Calculated properties

## MnSeO4 [Cmcm], spins alternating (001) planes
PBEsol results
theoretical direct band gap: 0.690 eV

## diaspore-type ScHO2
rev-vdW-DF2 results
formation energy per atom: -2.78 eV per atom
measured: ScHO2 (orthorhombic): formation enthalpy -1093.3 kJ/mol (298 K)

## TaVS5 [I4mm], at a pressure of 4 GPa
PBE results
electronic density of states near the Fermi level (within about 0.2 eV): 0.539 states/eV per atom

## TaS2, sheet, +1% biaxial strain in its plane
SevenNet-0 (machine-learned potential) results
lowest zone-centre optic mode frequency (negative when imaginary): 120.7 cm-1

## InGaNSb [Pmm2]
PBEsol results
remark: doubtful
electronic density of states near the Fermi level (within about 0.2 eV): 0.300 states/eV per atom

## MoCoSi [F-43m]
PET-OMat-S (machine-learned potential) results
shear modulus (VRH average): 66.33 GPa
Young's modulus E in the Hill approximation: 176.8 GPa
elastic stiffness constant C11: 268.4 GPa
elastic stiffness constant C12: 130.9 GPa
elastic stiffness constant C44: 64.76 GPa
Poisson's ratio (Hill): 0.333

## ordered InSe0.5S0.5, two-dimensional crystal, isotropic in-plane strain of -2%
HSE03 results
remark: doubtful
IP: 6.77 eV

## Li2TaSbO6 [P4/m]
MACE-MPA-0 (machine-learned potential) results
average volume per atom: 11.6 Å³/atom

## SnSi3 [P-4m2], +2.25% uniaxial strain along [110]
HSE06@PBE results
theoretical band gap Eg: 0.73 eV

## ordered Hf0.25Zr0.25Ti0.5Si [Pm], +3.6% isotropic strain within the (001) plane
PBE results
electronic density of states near the Fermi level (within about 0.2 eV): 0.318 states/eV per atom
total energy per atom referenced to zero strain: 33.22 meV per atom
average in-plane stress (σxx + σyy)/2 (tensile > 0): 8.542 GPa

## w-boron nitride
r2SCAN results
theoretical band gap Eg: 5.74 eV
measured: BN (hexagonal, P63/mmc): band gap 5.9 eV (direct)

## InGaS2, sheet
PBE+D3 results
formation energy per atom: -0.61 eV per atom

## ordered Hf0.75Zr0.25N [Pm-3m]
revPBE results
average volume per atom: 11.9 Å³/atom

## VN [Fm-3m], on the lattice of NbN
LDA results
electronic density of states near the Fermi level (within about 0.2 eV): 1.191 states/eV per atom
Fermi velocity averaged over the Fermi surface: 3.267 10⁵ m/s
largest single-site spin moment (m_max): 0.000 Bohr magnetons

## InSbSe3 [R3m], +1.5% biaxial strain in (0001), no Poisson relaxation
HSEsol results
theoretical direct band gap: 0.933 eV
measured: unstrained InSbSe3 (Pnma): band gap 0.92 eV (optical measurement)

## TiS2 [P-3m1]
optB88-vdW results
elastic stiffness constant C33: 48.39 GPa
elastic stiffness constant C44: 16.20 GPa
Poisson's ratio (Hill): 0.221

## ordered CuIn0.5Al0.5Te2 [I-4]
PBEsol results
electron band mass: 0.06 m0

## MnCoNiAl [P4mm], strained +1.5% in shear between [110] and [001]
RPBE results
electronic density of states near the Fermi level (within about 0.2 eV): 0.458 states/eV per atom
spin polarisation in the vicinity of the Fermi level: 28.36 %
largest single-site spin moment (m_max): 3.090 Bohr magnetons

## ordered Hf0.5Zr0.5O2 [P21]
PBEsol results
length of lattice vector a: 5.110 Å
b: 5.195 Å
lattice constant c: 5.273 Å
D_calc: 8.030 g/cm3
avg. NN distance rNN: 2.079 Å
β angle of the conventional unit cell: 99.61 deg

## Cs2SnBr3I3 [Fmm2], +2.25% isotropic strain within the (001) plane
HSE06 results
theoretical band gap Eg: 1.43 eV
measured: unstrained Cs2SnBr3I3 (cubic, Fm-3m): band gap 1.43 eV

## bismuth(III) chloride (BiCl3), two-dimensional crystal, isotropic in-plane strain of -2.4%
PET-OMat-S (machine-learned potential) results
total energy per atom referenced to zero strain: 3.754 meV per atom
average in-plane stress (tensile positive): -0.469 N/m

## boron antimonide (BSb), two-dimensional crystal, isotropic in-plane strain of -1%
PBEsol results
theoretical band gap Eg: 0.28 eV

## PdSn [Pnma]
PBE results
remark: doubtful: it includes the strain energy of another functional's geometry
formation energy per atom: -0.50 eV per atom

## GeBi2Se2Te2 [Imm2]
WC results
theoretical band gap Eg: 0.00 eV